{"formula": "ilmenite-type ZnSnO3", "sg": "R-3, #148", "xc": "r²SCAN-L", "calculated width of the largest electronic gap close to EF [eV]": 1.831, "calculated energy separation between the highest filled and lowest empty states [eV]": 1.831, "experiment": "band gap = 3.7 eV (powder, optical absorption)"}
{"formula": "Cs3RhF6", "sg": "R-3, #148", "case": "Vac_{F}^{×}, calculated in a cell of 30 atoms", "xc": "DD-r²SCANH", "calculated width of the largest electronic gap close to EF [eV]": 6.162, "calculated energy separation between the highest filled and lowest empty states [eV]": 6.162, "cell spin magnetic moment [Bohr magnetons]": 1, "maximum local spin moment [Bohr magnetons]": 0.822}
{"formula": "ordered GaSe0.375S0.625", "sg": "P3m1, #156", "xc": "LDA", "calculated width of the largest electronic gap close to EF [eV]": 1.152, "calculated energy separation between the highest filled and lowest empty states [eV]": 1.152}
{"formula": "CsSrF3", "sg": "Pm-3m, #221", "case": "Sc_{Sr}, site fraction 1/8", "xc": "GGA-PBEsol", "remark": "doubtful: the moment doesn't fit the electron count, so bands are partly filled on this k-mesh", "calculated width of the largest electronic gap close to EF [eV]": 6.201, "calculated energy separation between the highest filled and lowest empty states [eV]": 0.000}
{"formula": "wurtzite AlN", "sg": "P63mc, #186", "xc": "evGW0@r²SCAN", "calculated width of the largest electronic gap close to EF [eV]": 6.290, "calculated energy separation between the highest filled and lowest empty states [eV]": 6.290, "experiment": "band gap = 6.2 eV (wurtzite, 300 K, direct)"}
{"formula": "ordered Ga0.4Al0.6N", "sg": "C2/m, #12", "xc": "HSE06", "calculated width of the largest electronic gap close to EF [eV]": 3.874, "calculated energy separation between the highest filled and lowest empty states [eV]": 3.874, "experiment": "Ga0.4Al0.6N (alloy, P63mc): band gap = 5.0 eV (film, 10 K, band-edge photoluminescence peak)"}
{"formula": "HfSe", "sg": "I41md, #109", "case": "Ti_{Hf}, site fraction 1/18", "xc": "HSE06", "remark": "doubtful: the k-points may have missed a band edge, or a crossing of bands", "calculated width of the largest electronic gap close to EF [eV]": 0.230, "calculated energy separation between the highest filled and lowest empty states [eV]": 0.230}
{"formula": "Be3Zn3SeTe5", "sg": "P3m1, #156", "case": "Sb_{Te} (site 5 of 5), site fraction 1/15", "xc": "r²SCAN", "calculated width of the largest electronic gap close to EF [eV]": 1.090, "calculated energy separation between the highest filled and lowest empty states [eV]": 0.000}
{"formula": "ordered Mg0.375Zn0.625S", "sg": "P3m1, #156", "case": "Vac_{Zn}^{×} (site 3 of 5), calculated in a cell of 48 atoms", "xc": "r²SCAN+rVV10", "calculated width of the largest electronic gap close to EF [eV]": 2.648, "calculated energy separation between the highest filled and lowest empty states [eV]": 0.000}
{"formula": "Ag2ZnSiTe4", "sg": "I-42m, #121", "case": "Ge_{Si}, site fraction 1/5", "xc": "DD-RSH-CAM", "calculated width of the largest electronic gap close to EF [eV]": 0.886, "calculated energy separation between the highest filled and lowest empty states [eV]": 0.886}
{"formula": "wurtzite CdSe", "sg": "P63mc", "case": "Re substituting for Cd, 1 in 18", "xc": "HSE06", "calculated width of the largest electronic gap close to EF [eV]": 1.012, "calculated energy separation between the highest filled and lowest empty states [eV]": 0.000, "experiment": "undoped CdSe (hexagonal, P63mc): band gap = 1.74 eV"}
{"formula": "LuInO3", "sg": "Pnma, #62", "case": "Al_{In}, site fraction 1/8", "xc": "GGA-PBEsol", "calculated width of the largest electronic gap close to EF [eV]": 2.722, "calculated energy separation between the highest filled and lowest empty states [eV]": 2.722}
{"formula": "chalcopyrite CuAlSe2", "case": "B_{Al}, site fraction 1/8", "xc": "HSE06", "calculated width of the largest electronic gap close to EF [eV]": 2.327, "calculated energy separation between the highest filled and lowest empty states [eV]": 2.327, "experiment": "undoped CuAlSe2 (chalcopyrite, I-42d): band gap = 2.7 eV (298 K)"}
{"formula": "KAg3CdC6N6", "sg": "P312, #149", "case": "H_{i}^{×}, calculated in a cell of 34 atoms", "xc": "HSE06", "calculated width of the largest electronic gap close to EF [eV]": 2.098, "calculated energy separation between the highest filled and lowest empty states [eV]": 1.495, "cell spin magnetic moment [Bohr magnetons]": 1, "maximum local spin moment [Bohr magnetons]": 0.231}
{"formula": "Li2YO6I", "sg": "R-3, #148", "xc": "HSE06", "calculated width of the largest electronic gap close to EF [eV]": 4.932, "calculated energy separation between the highest filled and lowest empty states [eV]": 4.932}
{"formula": "Si2CN4", "sg": "Aea2, #41", "xc": "TASK", "calculated width of the largest electronic gap close to EF [eV]": 5.754, "calculated energy separation between the highest filled and lowest empty states [eV]": 5.754}